Simulation summary

As measured, SnO2 (P42/mnm) has a formation enthalpy of -580.8 kJ/mol (298 K, combustion calorimetry). DFT-PBE gives stannic oxide (P3_121) (remark: doubtful: it includes the strain energy of another functional's geometry) an enthalpy of formation of -1.32 eV per atom.
PET-OMat-S (machine-learned potential) predicts that Lu2RhCoC2 (Pmmm) (-0.75% biaxial strain in the (100) plane) has an E_strain of 1.820 meV per atom and a direction-averaged in-plane stress σip (positive for tension) of -2.689 GPa.
DFT-r2SCAN predicts that VNbSe4 (Pmma) has a net spin moment of 0.33 μ_B/atom.
rigid-ion Morse (force field) predicts that MgSc2GeO6 (P2_1/c) (at a pressure of 15 GPa) has a volume of 9.7 A^3/atom.
DFT (LDA) gives GaB3N2As2 (Pmm2) (remark: doubtful: the gap is so narrow that the bands may be inverted) an electron effective mass m* of 0.50 m0.
DFT-PBEsol gives Ru4Ir3 (P3m1) (+1.5% uniaxial strain along [11-20]) an E_strain of 4.860 meV per atom, a uniaxial stress (tension positive) of 7.626 GPa and a N(E) within ~0.4 eV of EF of 0.881 states/eV per atom.
DFT-PBEsol predicts that ZrSnSi2O8 (Immm) has a unit cell dimension a of 5.887 angstrom, a lattice parameter b of 6.360 angstrom, a c-axis lattice parameter of 6.495 angstrom, a density of 5.382 g/cm^3, a mean nearest-neighbor separation of 1.845 angstrom and a shortest Zr–neighbor distance in the first coordination shell of 2.043 angstrom.
SevenNet-l3i5+D3(BJ) (machine-learned potential) gives Mo4S6SeTe (Pm) (at a pressure of 4 GPa) a volume of 17.4 A^3/atom.
When unstrained CrN (cubic, Fm-3m) is measured, the density is 6.14 g/cm³ (theoretical density). DFT-PBE predicts that chromium mononitride (P-6m2) ((11-20) biaxial strain, ε = -2.4%) has a unit cell dimension a of 2.642 angstrom, a c-axis lattice parameter of 2.534 angstrom, a density of 7.028 g/cm^3, a mean nearest-neighbor separation of 1.977 angstrom, a shortest Cr–neighbor distance in the first coordination shell of 1.977 angstrom and a longest Cr bond length in the first coordination shell of 2.002 angstrom.
DFT-r2SCAN gives indium metal (R-3m) (remark: doubtful) a N(E) within ~0.4 eV of EF of 0.394 states/eV per atom.
DFT-PBEsol gives IrPt (R-3m) ((10-10) biaxial strain, ε = +1.5%) a volume of 14.8 A^3/atom.
DFT-HSE06 predicts that Nb6AsP5 (C2) (+3% uniaxial strain along [100], other dimensions held) has a calculated VBM–CBM gap of 0.00 eV.
DFT-PBEsol predicts that a freestanding sheet of tin(II) selenide has a calculated VBM–CBM gap of 0.66 eV.
PET-OMat-S (machine-learned potential) predicts that VW2MoSi8 (P4/mmm) (remark: without LO-TO splitting) has a top zone-centre optical mode of 421 1/cm.
DFT-r2SCAN predicts that Ga3As2Bi (I-4m2) has a volume of 25.7 A^3/atom.
WC gives RbAgO (I4/mmm) (-1% biaxial strain in the (100) plane) an electron effective mass m* of 0.51 m0.
DFT-r2SCAN predicts that Na3Cr6Ag2O12 (P-1) has a maximum spin magnetic moment on a single atom of 2.860 μ_B.
RPBE predicts that half-Heusler ScAuSn (F-43m) (+1.5% uniaxial strain along [001]) has an E_strain of 1.223 meV per atom and a uniaxial stress (tension positive) of 1.166 GPa.
DFT-PBE gives Sc2InY2N5 (R-3m) an electron effective mass m* of 0.32 m0.
DFT (LDA) predicts that La2RuAlO6 (I4/m) has a net spin moment of 0.10 μ_B/atom.
DFT-PBE predicts that MnNiP (P-62m) has a N(E) within ~0.2 eV of EF of 0.594 states/eV per atom, a spin polarisation of the electronic states near the Fermi level of -64.55 % and a maximum spin magnetic moment on a single atom of 2.197 μ_B.
When unstrained BaYMn2O5 (P4/nmm) is measured, the ordered moment is 2.91 μB (for Mn, powder neutron diffraction). DFT-PBEsol gives BaYMn2O5 (P4/mmm) (+1.2% uniaxial strain along [001]) (remark: not the ground state) a N(E) within ~0.2 eV of EF of 0.277 states/eV per atom, a spin polarisation of the electronic states near the Fermi level of 18.68 %, a maximum spin magnetic moment on a single atom of 3.603 μ_B, an E_strain of 0.296 meV per atom and a uniaxial stress (tension positive) of 1.314 GPa.
DFT-PBEsol predicts that Mg4TeO7 (F-43m) ((001) biaxial strain, ε = -3.6%) (remark: doubtful) has a hole effective mass (harmonic mean over directions) of 1.854 m0.
DFT-PBE predicts that HfZr2O6 (C2) (remark: doubtful) has a hole effective mass (harmonic mean over directions) of 2.163 m0.